Simulation summary

When PdSc3O (space group I4/mcm, #140) is calculated with r2SCAN, the volume is 16.4 Å³/atom.
We ran vdW-DF-cx on KNbO3 (space group Pm-3m) and found that its volume is 13.1 Å³/atom. In experiments on KNbO3 (P4mm), the volume is 12.98 Å³/atom (diffraction).
We ran PBEsol on ZrHf2Y4O12 (space group P1, #1) and found that its volume is 12.9 Å³/atom.
We ran r2SCAN+rVV10 on RaTe (space group Fm-3m, #225) and found that its volume is 46.9 Å³/atom.
When Ni3AuInBi (space group P3m1) is calculated with r2SCAN, the volume is 15.6 Å³/atom.
We ran PBEsol on Al4Pt2Co (space group P2/m, #10) and found that its volume is 14.3 Å³/atom.
When InSiO3 (space group P-31m, #162) is calculated with PBEsol, the volume is 13.4 Å³/atom.
When Al2Ir (space group Cmcm, #63) is calculated with MACE-MPA-0 (machine-learned potential), the volume is 15.3 Å³/atom.